Simulation summary

| compound | symmetry | system | functional | remark | result | experiment |
|---|---|---|---|---|---|---|
| BeZn5S3Se3 | Cm | As substituting for S (site 2 of 3), 1 in 9 | r2SCANh | - | calculated widest band gap in the vicinity of the Fermi level 2.117 eV; total magnetic moment per cell 1 μ_B; largest on-site spin moment 0.272 μ_B | - |
| Nb2Sr2O7 | C2/m | neutral O-site vacancy (2-fold site), 33 atoms/cell | r2SCAN | - | calculated widest band gap in the vicinity of the Fermi level 2.705 eV; calculated HOMO-LUMO gap 2.705 eV | undoped Nb2Sr2O7 (layered perovskite, Cmc21): band gap 3.9 eV |
| GeSi7 | P1 | - | LDA | - | calculated widest band gap in the vicinity of the Fermi level 0.447 eV; calculated HOMO-LUMO gap 0.447 eV | - |
| Al2Fe3Si3 | P-1 | - | HSE06 | - | calculated widest band gap in the vicinity of the Fermi level 1.066 eV; calculated HOMO-LUMO gap 1.066 eV | band gap 0.18 eV (polycrystal, Arrhenius plot of resistivity) |
| Li2HOCl | P4mm | neutral Cl-site vacancy, 40 atoms/cell | rVV10 | - | calculated widest band gap in the vicinity of the Fermi level 3.526 eV; calculated HOMO-LUMO gap 0.385 eV | - |
| S | P3221 | Ag substituting for S, 1 in 54 | PBEsol | - | calculated widest band gap in the vicinity of the Fermi level 0.830 eV; calculated HOMO-LUMO gap 0.133 eV | undoped S (native sulfur, Fddd): band gap 2.6 eV (approximate) |
| Al4In4P7As | P2 | S at the P position (site 3 of 5), substituted fraction x = 1/14 | HSE06 | - | calculated widest band gap in the vicinity of the Fermi level 1.944 eV; calculated HOMO-LUMO gap 0.000 eV | - |
| Hg3Cs2I8 | P1 | - | HSE06 | - | calculated widest band gap in the vicinity of the Fermi level 2.693 eV; calculated HOMO-LUMO gap 2.693 eV | - |
| WYN3 | P21/m | Sr at the Y position, substituted fraction x = 1/8 | AK13 | doubtful: the cells may differ in a second way, such as a distortion that only some of them made, so their differences needn't come from the stated change | calculated widest band gap in the vicinity of the Fermi level 1.980 eV | - |
| AlInLi2Se4 | I-42m | neutral Al-on-Li antisite, 40 atoms/cell | PBEsol | - | calculated widest band gap in the vicinity of the Fermi level 1.412 eV; calculated HOMO-LUMO gap 0.000 eV | - |
| Rb5NaO2Te | P4/mmm | - | N12 | - | calculated widest band gap in the vicinity of the Fermi level 0.685 eV; calculated HOMO-LUMO gap 0.685 eV | - |
| KLa2TaO6 | C2/m | F substituting for O (site 1 of 4), 1 in 24 | PBEsol | - | calculated widest band gap in the vicinity of the Fermi level 3.395 eV; calculated HOMO-LUMO gap 0.280 eV | - |
| tetragonal PbO | - | - | PBEsol | - | calculated widest band gap in the vicinity of the Fermi level 0.880 eV; calculated HOMO-LUMO gap 0.880 eV | band gap 1.9 eV (litharge (α, tetragonal)) |
| Hg2Cd2SSe3 | P3m1 | neutral Se-site vacancy (site 2 of 3), 32 atoms/cell | vdW-DF2 | - | calculated widest band gap in the vicinity of the Fermi level 0.728 eV; calculated HOMO-LUMO gap 0.728 eV | - |
| tetragonal perovskite HfSrO3 | - | Mn at the Hf position, substituted fraction x = 1/6 | HSE06 | - | calculated widest band gap in the vicinity of the Fermi level 3.278 eV; calculated HOMO-LUMO gap 3.278 eV; total magnetic moment per cell 3 μ_B; largest on-site spin moment 2.758 μ_B | undoped HfSrO3 (cubic perovskite, Pm-3m): band gap 6.1 eV |
| LaTl2BiSe4 | P2/m | Sb substituting for Bi, 1 in 4 | HSE06 | - | calculated widest band gap in the vicinity of the Fermi level 1.077 eV; calculated HOMO-LUMO gap 1.077 eV | - |
| Al4GaIn3Sb8 | Pm | neutral O interstitial, 32 atoms/cell | HISS | - | calculated widest band gap in the vicinity of the Fermi level 1.243 eV; calculated HOMO-LUMO gap 1.243 eV | - |
| In8PAs7 | Amm2 | - | evGW0@r2SCAN | - | calculated widest band gap in the vicinity of the Fermi level 0.265 eV; calculated HOMO-LUMO gap 0.265 eV | - |
| PdPtTi2Ge2 | Pm | - | HSEsol | - | calculated widest band gap in the vicinity of the Fermi level 1.186 eV; calculated HOMO-LUMO gap 1.186 eV | - |
| Ca2Ta2O7 | Fd-3m | Fe substituting for Ta, 1 in 8 | PBEsol0 | doubtful | calculated widest band gap in the vicinity of the Fermi level 1.236 eV | - |
| SnHf4S7Se3 | P3m1 | - | TASK | - | calculated widest band gap in the vicinity of the Fermi level 1.307 eV; calculated HOMO-LUMO gap 1.307 eV | - |
| AlIn5As6 | Pm | - | DD-RSH-CAM | - | calculated widest band gap in the vicinity of the Fermi level 0.696 eV; calculated HOMO-LUMO gap 0.696 eV | - |
| double perovskite ZnUBa2O6 | - | Os at the U position, substituted fraction x = 1/4 | TPSSh | doubtful | calculated widest band gap in the vicinity of the Fermi level 0.968 eV | - |
| VMg3O4 | Cmmm | - | r2SCAN+D3(BJ) | - | calculated widest band gap in the vicinity of the Fermi level 2.047 eV; calculated HOMO-LUMO gap 2.047 eV | - |
| GaCdCuS3 | Cm | P at the S position (next to 2 Cd, 1 Cu and 1 Ga), substituted fraction x = 1/18 | PBEsol | - | calculated widest band gap in the vicinity of the Fermi level 0.334 eV; calculated HOMO-LUMO gap 0.000 eV | - |
| Cd3MgTe4 | Amm2 | Bi at the Te position (next to 2 Cd and 2 Mg), substituted fraction x = 1/16 | GAM | - | calculated widest band gap in the vicinity of the Fermi level 0.780 eV; calculated HOMO-LUMO gap 0.000 eV | - |
| β-Si3N4 | - | - | GW (G₀W₀@r2SCAN) | - | calculated widest band gap in the vicinity of the Fermi level 6.106 eV; calculated HOMO-LUMO gap 6.106 eV | Si3N4 (amorphous): band gap 5.0 eV (stoichiometric) |
| PbSrBa2Se4 | P2/m | neutral Se-site vacancy (next to 3 Ba, 2 Pb and 1 Sr), 32 atoms/cell | HSE06 | - | calculated widest band gap in the vicinity of the Fermi level 1.474 eV; calculated HOMO-LUMO gap 1.272 eV | - |
| Cd5B3O9Cl | Cm | neutral B-site vacancy (site 1 of 2), 36 atoms/cell | HSE06 | - | calculated widest band gap in the vicinity of the Fermi level 2.415 eV; calculated HOMO-LUMO gap 0.000 eV | - |
| Sn2SSe3 | P3m1 | In at the Sn position (site 1 of 4), substituted fraction x = 1/12 | PBEsol+D3(BJ) | doubtful | calculated widest band gap in the vicinity of the Fermi level 0.468 eV | - |
| MnCO3 | P2/c | - | LC-ωPBE | not the ground state | calculated widest band gap in the vicinity of the Fermi level 10.30 eV; calculated HOMO-LUMO gap 10.30 eV; largest on-site spin moment 4.617 μ_B | MnCO3 (calcite, R-3c): ordered moment 5 μB (for Mn) |
| Ga3In2P5 | C2 | neutral P-site vacancy (site 2 of 3), 30 atoms/cell | r2SCAN+rVV10 | - | calculated widest band gap in the vicinity of the Fermi level 0.901 eV; calculated HOMO-LUMO gap 0.000 eV | Ga0.6In0.4P (alloy, F-43m): band gap 1.85 eV (approximate, 30-35 nm film made by In ion implantation into GaP(111) and annealing) |